Computed values

## As<sub>2</sub>VZr [P6<sub>3</sub>mc]
HSE06 hybrid DFT results
remark: not the ground state
volume: 19.1 Å3/atom

## KNaGe2H6 [Pm]
DFT (PBEsol) results
volume: 14.5 Å3/atom

## Cr<sub>2</sub>In [I4/mmm]
HSE06 hybrid DFT results
volume: 14.2 Å3/atom

## AlAsPSc [R3m]
r2SCAN+D3(BJ)-ATM results
volume: 24.2 Å3/atom

## AuMg<sub>2</sub>Sc [P4mm]
DFT-LDA results
volume: 19.3 Å3/atom

## Al<sub>2</sub>Co<sub>2</sub>Si [C2/m]
HSE12 results
volume: 12.4 Å3/atom

## S<sub>3</sub>Se<sub>3</sub>Sn<sub>2</sub>Zr [P3m1]
HSE06+D3(BJ) results
volume: 22.8 Å3/atom

## Co<sub>2</sub>Fe<sub>3</sub>Pd [P2/m]
PET-OMat-S (machine-learned potential) results
volume: 12.4 Å3/atom

## YSeO [Cmce]
HSE06 hybrid DFT results
volume: 17.9 Å3/atom

## HgCd2Zn3Te6 [P3m1]
r2SCAN meta-GGA results
volume: 31.9 Å3/atom

## La6As2PSb3 [C2/m]
rev-vdW-DF2 results
volume: 31.8 Å3/atom

## ceria (CeO<sub>2</sub>) [Fm-3m], +2.4% [110] uniaxial strain
r2SCAN meta-GGA results
volume: 13.5 Å3/atom
measured: unstrained CeO2 (Fm-3m): volume 13.19 Å³/atom (295 K, diffraction)

## AuCu [P2<sub>1</sub>3]
HSE06 hybrid DFT results
volume: 15.2 Å3/atom
measured: AuCu (P4/mmm): volume 14.39 Å³/atom (diffraction)

## AsHSr [P2<sub>1</sub>/m]
LAK results
volume: 23.1 Å3/atom

## ordered GaTe<sub>0.5</sub>S<sub>0.5</sub> [P6<sub>3</sub>mc]
HSE06+D3 results
volume: 26.7 Å3/atom

## wurtzite InN
PET-OMat-S (machine-learned potential) results
volume: 16.1 Å3/atom
measured: volume 15.39 Å³/atom (diffraction)

## Al<sub>5</sub>As<sub>3</sub>InP<sub>3</sub> [P3m1], -2% (0001) biaxial strain
PET-OMAD-S (machine-learned potential) results
volume: 21.8 Å3/atom

## N<sub>3</sub>Ta<sub>2</sub>Ti [Cm]
PET-OMAD-S (machine-learned potential) results
volume: 10.3 Å3/atom

## InBNP [P3m1], at 5 GPa
MS1 results
volume: 13.4 Å3/atom

## Ag2SrI4 [C2/m]
DFT (PBEsol) results
volume: 38.0 Å3/atom

## Ag<sub>2</sub>H<sub>6</sub>LiRh [P-3m1]
r2SCAN meta-GGA results
volume: 12.0 Å3/atom

## CGe<sub>2</sub>Mg<sub>3</sub>N<sub>6</sub> [C2/m]
DFT (PBEsol) results
volume: 12.0 Å3/atom

## Pd<sub>5</sub>Sn<sub>7</sub> [I4mm], -3% [100] uniaxial strain
PET-OMat-S (machine-learned potential) results
volume: 21.5 Å3/atom

## AsBaGeRh<sub>2</sub> [I4mm], +3% (001) biaxial strain
MACE-MPA-0 (machine-learned potential) results
volume: 22.5 Å3/atom

## Ga<sub>2</sub>InSe<sub>2</sub> [R3m]
DFT-LDA results
volume: 21.6 Å3/atom

## I<sub>4</sub>InNaRb<sub>2</sub> [P2/m]
r2SCAN meta-GGA results
volume: 44.4 Å3/atom

## AgNi<sub>4</sub>Zr [F-43m], -1.2% (001) biaxial strain
DFT (PBEsol) results
volume: 12.6 Å3/atom

## BMgRh<sub>3</sub> [P6<sub>3</sub>/mmc]
PET-OMAD-S (machine-learned potential) results
volume: 13.0 Å3/atom

## GaMn<sub>4</sub>Si<sub>4</sub>Zn<sub>3</sub> [Amm2]
PET-OMat-S (machine-learned potential) results
volume: 14.1 Å3/atom

## ordered In<sub>0.75</sub>Al<sub>0.25</sub>Bi [Pm]
HSE06 hybrid DFT results
volume: 36.7 Å3/atom

## TiW2C2 [Immm]
PET-OMAD-S (machine-learned potential) results
volume: 11.7 Å3/atom

## Ba<sub>2</sub>HgO<sub>3</sub> [R-3m]
r2SCAN meta-GGA results
volume: 22.7 Å3/atom